When Sn5STe4 in C2/m is calculated with r2SCAN, the mean Sn-site bond distance (CN = 6) is 3.133 angstrom. We ran PET-OMat-S (machine-learned potential) on Sn3Cu in Pm-3m and found that its V/N is 23.8 Å3/atom. When MgGeO2 in I4mm is calculated with MACE-MPA-0+D3(BJ) (machine-learned potential), the V/N is 15.7 Å3/atom. When SrB2PbO6 in R-3 is calculated with MACE-MPA-0 (machine-learned potential), the softest optical mode frequency at q = 0 (negative if unstable) is 90.51 cm-1. When M-fergusonite NbLuO4 (-2% uniaxial deformation along [010]) is calculated with HSE12s+SOC, the calculated Eg (direct) is 5.743 eV, the reciprocal of the direction-averaged inverse hole effective mass is 1.689 m_0, the strain energy is 3.417 meV per atom and the uniaxial normal stress (compression negative) is -4.738 GPa. When N2O in Pnma (external pressure of 4 GPa) is calculated with rev-vdW-DF2 (remark: doubtful), the reciprocal of the direction-averaged inverse hole effective mass is 2.967 m_0. When Sc2TiC2 in C2/m is calculated with AM05 (remark: doubtful: it includes the strain energy of another functional's geometry), the formation energy is -0.51 eV atom⁻¹. Experiment gives Au5Sn (R32) a volume of 17.88 Å³/atom (diffraction). When Au5Sn in R32 is calculated with PET-MAD-S 1.6 (machine-learned potential), the V/N is 18.6 Å3/atom. We ran r2SCAN on Cu2TiN2 in P-3m1 and found that its density of electronic states g(E) within roughly 0.2 eV on either side of the Fermi level is 0.184 states/eV per atom, its G_VRH is 93.60 GPa, its polycrystalline Young's modulus (Hill) is 241.5 GPa, its c11 is 379.5 GPa, its c12 is 123.5 GPa and its c13 is 132.2 GPa. We ran r2SCAN on Co4Sc5Sb in P4/mmm (ferromagnetically ordered) (remark: doubtful) and found that its formation energy is -0.38 eV atom⁻¹. When Mg2PdO3 in Immm (+4.5% shear strain between [100] and [010]) is calculated with MACE-MPA-0 (machine-learned potential), the strain energy is 4.496 meV per atom and the shear stress τ is 3.117 GPa. We ran HSEsol on Pb3P2O8 in C2/m and found that its calculated Eg (direct) is 4.717 eV. When AlMgAg2Sc4 in R-3m is calculated with PBEsol, the density of electronic states g(E) within roughly 0.2 eV on either side of the Fermi level is 1.065 states/eV per atom. When C10H9N3 in P-1 (external pressure of 2 GPa) is calculated with HSE06+D3 (remark: doubtful), the CBM effective mass is 5.76 m_0. In experiments on W2BiCuO8 (P1) at ambient pressure, the band gap is 1.97 eV (powder, band-edge photoluminescence). When W2BiCuO8 in P1 (external pressure of 5 GPa) is calculated with HSE06, the calculated band gap is 1.86 eV. We ran r2SCAN on Co2O3 in Ia-3 (constrained to the Mn2O3 lattice) and found that its net magnetization is 0.62 μB per atom. When Na2MgSnS4 in I-42m is calculated with PET-MAD-S 1.6+D3(BJ) (machine-learned potential) (remark: without LO-TO splitting), the maximum zone-center phonon frequency (no LO-TO splitting) is 388 cm-1. We ran HSEsol on CdCs2F4 in I4/mmm (constrained to the Cs2MnF4 lattice) and found that its G_VRH is 16.81 GPa, its polycrystalline Young's modulus (Hill) is 46.09 GPa, its c11 is 115.6 GPa, its c12 is 39.59 GPa, its c13 is 35.70 GPa and its c33 is 87.69 GPa. When Mn2LaSi2N in Cmmm (-0.5% uniaxial deformation along [100]) is calculated with r2SCAN, the density of electronic states g(E) within roughly 0.4 eV on either side of the Fermi level is 0.457 states/eV per atom and the largest local spin magnetic moment μ_spin is 2.650 Bohr magnetons. We ran r²SCAN+D3(BJ) on BeCl2 in Ibam (on the lattice of BeBr2) and found that its CBM effective mass is 0.47 m_0. When Zr2VS3Se3 in R3 is calculated with r²SCAN+D3(BJ), the net magnetization is 0.12 μB per atom. When RuCuC5N6O in I4mm is calculated with PET-OMat-S (machine-learned potential), the c44 is 3.88 GPa and the Poisson's ratio (Hill) is 0.327. When SnCa6Sr6Si5 in P-6 ((0001) in-plane biaxial strain of -0.75%) is calculated with r2SCAN, the cell length a is 8.088 angstrom, the length of lattice vector c is 9.808 angstrom, the density ρ is 3.064 g/cm³, the mean NN distance is 3.172 angstrom, the d_min(Sn–first shell) is 3.171 angstrom and the longest Sn bond length in the first coordination shell is 3.488 angstrom. We ran rVV10 on TiSTe in P2/m and found that its softest optical mode frequency at q = 0 (negative if unstable) is 75.55 cm-1.